Calculations on Te5Se (P2) with PBE+D3 yield a volume per atom of 32.0 Å³ per atom.
With vdW-DF-C09, we obtain for double perovskite Ca2ZnWO6 a volume per atom of 11.6 Å³ per atom.
With PBEsol, we obtain for ordered Na0.5Li0.5H (P4/mmm) a volume per atom of 11.1 Å³ per atom.
Calculations on Ni2P2As3F3 (Cm) with rev-vdW-DF2 yield a volume per atom of 19.5 Å³ per atom.
With PBEsol, we obtain for In3Ga3As2P4 (Cm) a volume per atom of 23.6 Å³ per atom.
Calculations on α-Sn (Fd-3m) with PET-OMAD-S (machine-learned potential) yield a volume per atom of 34.8 Å³ per atom. Measurements on Sn (Fd-3m) find a volume of 34.19 Å³/atom (diffraction).
Calculations on MnP-type NiSi (Pnma) with optB88-vdW yield a volume per atom of 12.5 Å³ per atom. When NiSi (Pnma) is measured, the volume is 12.15 Å³/atom (diffraction).
With PBEsol, we obtain for BeHgZnTe3 (Cm) a volume per atom of 27.7 Å³ per atom.